First-principles data

The (100) surface of MnNi3Ga (C2/c) was studied in r²SCAN, where its work function equals 4.74 eV.
Within r²SCAN+rVV10, the (10-10) surface of PdAl (R-3) is found to have a work function of 4.64 eV.
Within PBEsol, VNb2C2(201) surface (C2/m, #12) is found to have a work function of 3.48 eV.
Within r²SCAN, BiNiHf(110) surface (F-43m, #216) (spin-unpolarized) is found to have a work function of 4.16 eV.
BeRh2V(311) surface (Fm-3m, #225) was studied in r²SCAN, where its work function equals 4.14 eV.
Within PBEsol, the (0001) surface of YHf2N3 (P-3m1) is found to have a work function of 3.48 eV.
Within r²SCAN, the (112) surface of Zr2NiGe2 (C2/m) (no spin) is found to have a work function of 4.38 eV.
LaTe3(010) surface (Cmcm, #63) was studied in vdW-DF-cx, where its work function equals 5.15 eV. Measurements on LaTe3 (Cmcm) find a work function of 4.7 eV (film, 20 nm, (010) face, Kelvin probe force microscopy immediately after exfoliation).
Within RPBE, Sn3HgSbAs(210) surface (P21/m, #11) is found to have a work function of 3.90 eV.
The (103) surface of TbMn2Ge2 (I4/mmm) was studied in r²SCAN, where its work function equals 3.93 eV.
InHf4N2(130) surface (Cmcm, #63) was studied in r²SCAN, where its work function equals 3.85 eV.
Hf3Si(110) surface (P42/n, #86) was studied in r²SCAN+rVV10, where its work function equals 3.56 eV.
Within r²SCAN, the (201) surface of Gd3InSi (Cmmm) is found to have a work function of 3.49 eV.
Within vdW-DF3-opt2, the (0001) surface of 1T-SiTe2 (P-3m1) is found to have a work function of 5.05 eV.
Within PBEsol, the (20-21) surface of NdVGe3 (P63/mmc) is found to have a work function of 3.94 eV.
Bi3CuZr5(21-30) surface (P63/mcm, #193) was studied in PBEsol, where its work function equals 3.98 eV.
alpha-Hg(01-12) surface (R-3m, #166) was studied in r²SCAN+rVV10, where its work function equals 4.31 eV. Experiment gives Hg (solid, R-3m) a work function of 4.49 eV (83 to 234 K, photoelectric threshold).
AlPtO2(01-12) surface (R-3m, #166) was studied in r²SCAN, where its work function equals 4.76 eV.
Within r²SCAN+rVV10, Ge3SbTe6(10-2) surface (P21/m, #11) is found to have a work function of 4.63 eV.
Within r²SCAN, Ni5CaB2(103) surface (Immm, #71) (spin-unpolarized) is found to have a work function of 4.21 eV.
Within r²SCAN, the (102) surface of NiCuZn2 (P4/mmm) (no spin) is found to have a work function of 4.81 eV.
Within r²SCAN+D4, Bi2Au(0001) surface (P-3m1, #164) is found to have a work function of 3.93 eV.
Within r²SCAN, the (001) surface of La2SnO (P4/nmm) is found to have a work function of 3.35 eV.
Al2Mo(11-21) surface (P6222, #180) was studied in r²SCAN, where its work function equals 4.53 eV.
The (201) surface of Gd2Ni2Zn (P4/mbm) was studied in r²SCAN, where its work function equals 3.26 eV.
VHfGe(114) surface (I4/mmm, #139) was studied in PBEsol, where its work function equals 4.04 eV.
Ga7Sr8(110) surface (P213, #198) was studied in r²SCAN, where its work function equals 2.39 eV.
The (221) surface of L12 Pd3Au (Pm-3m) was studied in r²SCAN, where its work function equals 5.04 eV.
Al4NiBa(130) surface (Cmcm, #63) (spin-unpolarized) was studied in r²SCAN, where its work function equals 3.19 eV.
The (105) surface of Th5As4Se (Immm) was studied in r²SCAN+rVV10, where its work function equals 3.07 eV.
Co2Fe7(01-13) surface (P-3m1, #164) was studied in r²SCAN, where its work function equals 4.90 eV.
Within r²SCAN+rVV10, Sn4SbTe3(101) surface (I4/mmm, #139) is found to have a work function of 4.51 eV.